According to DFT (PBEsol), triclinic Mn5FePt2Ni8 (space group P-1) (-1% biaxial strain in the (001) plane) has a calculated band gap of 0.00 eV.
According to BEEF-vdW, Sb4TeSe3Cl4 (space group P3m1) (-0.8% biaxial strain in the (0001) plane) (remark: doubtful: the k-points may have missed a band edge, or a crossing of bands) has a calculated band gap of 1.26 eV.
According to DFT (PBEsol), tetragonal RuCuAl2 (space group P4/mmm) has a calculated band gap of 0.00 eV.
At the r2SCAN meta-GGA level, tetragonal Mo4CrSi3 (space group I4/mcm) (+0.5% biaxial strain in the (100) plane) shows a calculated band gap of 0.00 eV.
At the DFT (PBEsol) level, trigonal Cd2ZnS3 (space group P3m1) shows a calculated band gap of 1.12 eV.
According to HSE06 hybrid DFT, MnMoO4 (space group P4/nbm) (on the lattice of CaMoO4) has a calculated band gap of 3.30 eV.
At the HSE06 hybrid DFT level, Cu2ZnSnSe2Te2 (space group C2) (+1.5% uniaxial strain along [001]) shows a calculated band gap of 0.56 eV.
According to HSE06 hybrid DFT, Ca5Au4Mg (space group P4/mmm) has a calculated band gap of 0.00 eV.
According to HSE06 hybrid DFT, orthorhombic Bi2TeO6 (space group Cmce) (-1% uniaxial strain along [010]) has a calculated band gap of 2.77 eV.
At the DFT (PBEsol) level, RbLiH2Br2Cl2 (space group C2) shows a calculated band gap of 4.65 eV.
According to B3PW91, monoclinic Cu2Tl2SiGeSe8 (space group C2) has a calculated band gap of 1.47 eV.
At the PBE0 level, wurtzite indium monoarsenide (+3% uniaxial strain along [0001]) shows a calculated band gap of 0.90 eV. In experiments on InAs (wurtzite, P63mc), the band gap is 0.44 eV (nanostructure, 300 K, polarized photocurrent spectroscopy).
According to DFT (PBEsol), trigonal TaMoSi2C4 (space group P3m1) (P3m1 order with 30% unlike pairs) has a calculated band gap of 0.00 eV.
At the DFT-LDA level, rhombohedral SnZnSSe (space group R3m) shows a calculated band gap of 0.36 eV.
According to DFT-LDA, orthorhombic Hg2ZnTe3 (space group Immm) (on the lattice of Cd2ZnTe3) has a calculated band gap of 0.00 eV.
According to evGW0@PBEsol, trigonal BaSbAsO6 (space group P-31m) has a calculated band gap of 5.36 eV.
At the SOGGA11-X level, orthorhombic CsNa2P (space group Pmmn) shows a calculated band gap of 2.24 eV.
At the r2SCAN meta-GGA level, tetragonal HgCdSeTe (space group P-4m2) (remark: doubtful: the gap is so narrow that the bands may be crossed or inverted) shows a calculated band gap of 0.09 eV.
At the rMS-RPBEl level, tetragonal Ba2Mg3Sb2O2 (space group I4/mmm) (on the lattice of Ba2Mn3Sb2O2) shows a calculated band gap of 0.62 eV.
According to HSE06 hybrid DFT, trigonal ZnCdSeTe (space group P3m1) has a calculated band gap of 1.71 eV.
At the r2SCAN meta-GGA level, Ba2MnZn2As2O2 (space group I4/mmm) (spins alternating (110) planes) shows a calculated band gap of 0.00 eV.
According to HSE03, tetragonal Ba5SrLa2In8 (space group I4/mmm) (+2% biaxial strain in the (100) plane, other dimensions held) has a calculated band gap of 0.00 eV.
At the DFT-LDA level, orthorhombic PbPtO3 (space group Cmcm) shows a calculated band gap of 0.19 eV.
According to HSE06 hybrid DFT, monoclinic SrCd2Sn2 (space group P21/m) has a calculated band gap of 0.00 eV.
At the HSE03 level, Al2TeO6 (space group P-31m) (+1.5% biaxial strain in the (11-20) plane) shows a calculated band gap of 3.25 eV.
At the revTPSS level, LuCrB4 (space group Cmmm) shows a calculated band gap of 0.00 eV.
According to r2SCAN+rVV10, orthorhombic HfSi3C4 (space group Amm2) (Amm2 order) has a calculated band gap of 1.24 eV.
According to LAK, Y2Ga2Se (space group R-3m) has a calculated band gap of 0.00 eV.
According to GLLB-SC, C10H6Tl2F4N4 (space group C2/m) (at 3 GPa) has a calculated band gap of 2.63 eV.
According to HSE06 hybrid DFT, TiOsFeAl (space group F-43m) (+2.4% biaxial strain in the (001) plane) has a calculated band gap of 0.00 eV.
At the r2SCAN meta-GGA level, monoclinic WMoP2Sb2 (space group Cm) (+1.2% biaxial strain in the (001) plane) shows a calculated band gap of 0.00 eV.
According to optB86b-vdW, La2Pd4In3Si (space group P-4m2) has a calculated band gap of 0.00 eV.